full-Heusler Co₂MnSn by revPBE → spin moment of Co 0.99 μB, spin moment of Mn 3.21 μB [experimental value: ordered moment 0.75 μB (L2_1, for Co), ordered moment 3.6 μB (L2_1, for Mn)]
Ag₂PdO₂ (Immm, #71) by rev-vdW-DF2 → lattice constant a 3.013 Å, lattice constant b 4.554 Å, lattice constant c 10.002 Å [experimental value: a = 3.008, b = 4.555, c = 9.898 Å (diffraction, on the paper's own axes)]
CuNb₃O₈ (P2₁/c, #14), based on the r2SCAN crystal structure by LC-ωPBE → calculated least direct gap 6.67 eV [experimental value: smallest direct gap 1.45 eV (powder, optical absorption edge)]
heazlewoodite (Ni₃S₂) by r2SCAN meta-GGA → lattice constant a 5.676 Å, lattice constant c 7.059 Å [experimental value: a = 5.731, c = 7.119 Å (diffraction)]